Simulation summary

DFT (PBE) gives Ge2Si4W3 in #42 ((010) biaxial strain, ε = +1.6%) (remark: doubtful) an electronic density of states near the Fermi level (within about 0.2 eV) of 0.149 states/eV per atom. MS2 predicts that fcc gold has an electronic density of states near the Fermi level (within about 0.2 eV) of 0.280 states/eV per atom, a mean carrier speed at the Fermi energy of 13.52 10⁵ m/s, an arithmetic mean of the Voigt and Reuss shear moduli of 24.57 GPa, a VRH Young's modulus of 70.47 GPa, an elastic constant C11 of 196.4 GPa and an elastic constant C12 of 169.3 GPa. As measured, it has a shear modulus of 27 GPa (fcc), a Young's modulus of 74.5 GPa (fcc), a C11 of 186 GPa (fcc, single crystal, 298 K) and a C12 of 164.5 GPa (single crystal). DFT (PBEsol) predicts that AuCuSn8 in #21 (under uniaxial strain of -1% in the [100] direction) has an electronic density of states near the Fermi level (within about 0.2 eV) of 0.448 states/eV per atom, an energy difference ΔE with respect to the unstrained lattice of 0.569 meV per atom and a longitudinal stress in uniaxial tension (+) or compression (−) of -0.541 GPa. DFT (PBEsol) gives CaCu5-type LaCo5 in P6/mmm an electronic density of states near the Fermi level (within about 0.2 eV) of 1.548 states/eV per atom, a spin polarization near EF of -80.63 % and a largest atomic spin magnetic moment of 1.534 μB. In the lab, it shows an ordered moment of 1.76 μB (for Co, 293 K, time-of-flight neutron powder diffraction). DFT (PBE) gives HfN2Ti in #123 (keeping the HfZrN2 lattice) an electronic density of states near the Fermi level (within about 0.2 eV) of 0.494 states/eV per atom, a mean carrier speed at the Fermi energy of 6.321 10⁵ m/s, an arithmetic mean of the Voigt and Reuss shear moduli of 129.4 GPa, a VRH Young's modulus of 309.8 GPa, an elastic constant C11 of 346.5 GPa and an elastic constant C12 of 81.96 GPa. DFT-LDA gives AsNiRh in #129 an electronic density of states near the Fermi level (within about 0.2 eV) of 0.163 states/eV per atom. r2SCAN meta-GGA predicts that titanium monocarbide (TiC) in #186 (remark: doubtful) has an electronic density of states near the Fermi level (within about 0.2 eV) of 0.110 states/eV per atom. r2SCAN meta-GGA gives Al3Pt2 in #164 (at 15 GPa) an electronic density of states near the Fermi level (within about 0.2 eV) of 0.155 states/eV per atom and a melting temperature Tm of 1848 K. Experimentally, Al3Pt2 (P-3m1) at ambient pressure has a melting point of 1521 °C. DFT (PBE) predicts that C3CrMoTa in #156 has an electronic density of states near the Fermi level (within about 0.2 eV) of 0.463 states/eV per atom, a spin polarization near EF of 0.37 % and a largest atomic spin magnetic moment of 1.571 μB. DFT (PBEsol) gives titanium monosilicide (TiSi) in #65 ((100) biaxial strain, ε = +2.4%) an electronic density of states near the Fermi level (within about 0.2 eV) of 0.586 states/eV per atom, an energy difference ΔE with respect to the unstrained lattice of 9.017 meV per atom and an avg. in-plane stress (+ = tension) of 4.281 GPa. PW91 gives sulphur (S) in #12 (at 4.5 GPa) (remark: doubtful) an electronic density of states near the Fermi level (within about 0.2 eV) of 0.166 states/eV per atom. DFT (PBE) predicts that Hg2SeTe in #38 has an electronic density of states near the Fermi level (within about 0.2 eV) of 0.385 states/eV per atom and a mean carrier speed at the Fermi energy of 5.703 10⁵ m/s. DFT-LDA gives GePd2 in #194 (at 6 GPa) an electronic density of states near the Fermi level (within about 0.2 eV) of 0.500 states/eV per atom. TPSS gives indium(III) antimonide (InSb) in #12 an electronic density of states near the Fermi level (within about 0.2 eV) of 0.527 states/eV per atom and a mean carrier speed at the Fermi energy of 11.16 10⁵ m/s. DFT (PBE) predicts that AsNbPTa in #44 (under uniaxial strain of +1% in the [100] direction) (remark: doubtful) has an electronic density of states near the Fermi level (within about 0.2 eV) of 0.149 states/eV per atom. DFT (PBE) predicts that PtSi4Ti3 in #6 (uniaxial strain ∥ [010]: +1.5%, transverse dimensions constant) has an electronic density of states near the Fermi level (within about 0.2 eV) of 0.650 states/eV per atom, an energy difference ΔE with respect to the unstrained lattice of 2.316 meV per atom and a longitudinal stress in uniaxial tension (+) or compression (−) of 3.481 GPa.